When Ga1 O4 Sc1 Zn1 [#160] is calculated with GGA-PBE, the a-axis lattice constant is 3.313 Å, the length of lattice vector c is 25.87 Å, the ρ is 4.946 g/cc, the average distance from each atom to its closest neighbor is 1.990 Å, the shortest center-to-vertex distance in the Zn coordination polyhedron is 1.981 Å and the first-shell Zn bond distance (max.) is 2.016 Å.
We ran rev-vdW-DF2 on Mo2 Nb1 Re1 S8 [#156] (-3% biaxial strain in the (0001) plane) and found that its a-axis lattice constant is 3.124 Å, its length of lattice vector c is 24.44 Å, its ρ is 5.848 g/cc, its average distance from each atom to its closest neighbor is 2.411 Å, its shortest center-to-vertex distance in the Re coordination polyhedron is 2.402 Å and its first-shell Re bond distance (max.) is 2.411 Å.
Experimentally, unstrained PbTiO3 (P4mm) has a density of 7.9 g/cm³ (single crystal). Experimentally, unstrained PbTiO3 (P4mm) has a = 3.899, c = 4.15 Å (298 K, diffraction). We ran GGA-PBE on tetragonal perovskite lead titanate (-1.6% uniaxial strain along [001]) and found that its a-axis lattice constant is 3.853 Å, its length of lattice vector c is 4.684 Å, its ρ is 7.235 g/cc, its average distance from each atom to its closest neighbor is 1.994 Å, its shortest center-to-vertex distance in the Ti coordination polyhedron is 1.748 Å and its first-shell Ti bond distance (max.) is 1.748 Å.
We ran GGA-PBEsol on La2ScAlO6 [P4/mmm] (at 3 GPa) and found that its a-axis lattice constant is 3.908 Å, its length of lattice vector c is 7.686 Å, its ρ is 6.306 g/cc and its average distance from each atom to its closest neighbor is 2.058 Å.